{"formula": "hexagonal Ti2SiC", "sg": "P63/mmc, hexagonal", "case": "neutral silicon vacancy, silicon-rich environment", "xc": "DFT-r2SCAN", "energy of formation [eV]": 2.18}
{"formula": "monoclinic TlBi(001) slab", "sg": "P21/m, monoclinic", "xc": "RPBE", "remark": "relaxed again to a c axis 7% longer than its try's", "DFT-RPBE CO adsorption energy [eV]": -0.03, "DFT-RPBE COOH adsorption energy [eV]": 0.39, "CO adsorption energy minus COOH adsorption energy using the RPBE functional [eV]": -0.42}
{"formula": "tetragonal Ni5Ga2Sb", "sg": "I4/mmm, tetragonal", "xc": "DFT-r2SCAN", "ΔE_f [eV atom⁻¹]": -0.23}
{"formula": "trigonal Ta2TeS3", "sg": "P3m1, trigonal", "xc": "DFT-r2SCAN", "calculated band gap [eV]": 0.00}
{"formula": "bismuthinite (Bi2S3)", "sg": "Pnma", "experimental value": "band gap 1.3 eV (orthorhombic)", "xc": "DFT-HSE06", "calculated band gap [eV]": 1.97}
{"formula": "tetragonal CaLa2Te4", "sg": "I-42d, tetragonal", "xc": "DFT-HSE06", "calculated E_g^dir [eV]": 1.87, "calculated electronic band gap E_g with SOC included [eV]": 1.57}
{"formula": "monoclinic dysprosium oxide", "case": "chlorine at an interstitial site", "xc": "DFT-r2SCAN", "remark": "4f moments left out", "excess volume of the cell with one added Cl atom over the pristine cell [Å³]": 21.5, "change in total magnetic moment of the cell on adding one Cl atom [μ_B]": 1}
{"formula": "monoclinic NaMgBO3", "sg": "C2/c, monoclinic", "experimental value": "volume 10.02 Å³/atom (295 K, diffraction)", "xc": "DFT-HSE06", "V/N [A^3/atom]": 10.0}
{"formula": "Ni3Al7", "sg": "Im-3m", "xc": "DFT-r2SCAN", "magnetization M [μB/atom]": 0.00}
{"formula": "scheelite-type hafnium germanate", "case": "compare: mixture", "xc": "RPBE against the same mixture relaxed again", "RPBE energy relative to the mixture of competing phases [meV/atom]": -9}
{"formula": "Sc7Hg2Te2", "sg": "Imm2", "case": "elements: metals", "xc": "DFT-r2SCAN", "minimum anti-site pair energy [eV]": 0.77}
{"formula": "trigonal AgNb2Se4", "sg": "P3m1, trigonal", "xc": "DFT-r2SCAN", "calculated density [g/cm^3]": 6.60, "E_compound − E_competing phases [meV/atom]": 38, "E_coh [eV atom⁻¹]": 4.52, "electronic density of states at the Fermi level N(E_F) [per eV per atom]": 0.49}
{"formula": "rhombohedral La2YAs2", "sg": "R-3m, rhombohedral", "xc": "DFT-r2SCAN", "shear modulus G [GPa]": 30, "Young's modulus [GPa]": 75}
{"formula": "monoclinic In4Se3S2(20-3) slab", "sg": "C2/m, monoclinic", "xc": "r²SCAN+rVV10", "specific surface energy [J/m²]": 0.30}
{"formula": "quadruple perovskite SmCu3Fe4O12(301) slab", "xc": "DFT-r2SCAN", "specific surface energy [J/m²]": 1.36}
{"formula": "cubic CaMo2O4", "sg": "Fd-3m, cubic", "xc": "r²SCAN+U+rVV10", "bulk modulus [GPa]": 151}
{"formula": "orthorhombic silver(III) oxide", "sg": "Fdd2, orthorhombic", "xc": "DFT-HSE06", "magnetization M [μB/atom]": 0.00}
{"formula": "Sn6GeO8", "sg": "F-43m", "xc": "r²SCAN+rVV10", "shear modulus G [GPa]": 20, "Young's modulus [GPa]": 51}
{"formula": "cubic Gd3InO6", "sg": "Ia-3, cubic", "xc": "DFT-r2SCAN", "ΔE_f [eV atom⁻¹]": -3.21}
{"formula": "tetragonal BaTiO3", "sg": "P4mm", "case": "Lu on Ti's site", "xc": "r²SCAN, against HSE06's band edges", "acceptor CTL w.r.t. VBM [eV]": 0.34, "depth of the defect's deepest level from the nearer band edge [eV]": 0.34}
{"formula": "Cu2Al2TeSe3", "sg": "C2", "xc": "DFT-r2SCAN", "calculated density [g/cm^3]": 4.94, "E_compound − E_competing phases [meV/atom]": 16, "E_coh [eV atom⁻¹]": 3.76}
{"formula": "silver subfluoride (Ag2F)", "case": "(10-10) face", "xc": "r²SCAN+rVV10", "electron work function [eV]": 5.07}
{"formula": "tetragonal Sr2Pt3CuSi4", "sg": "P-4m2, tetragonal", "xc": "DFT-r2SCAN", "magnetization M [μB/atom]": 0.00}
{"formula": "orthorhombic GaPSe2S2", "sg": "P222, orthorhombic", "xc": "HSE06+D3", "calculated band gap [eV]": 2.55}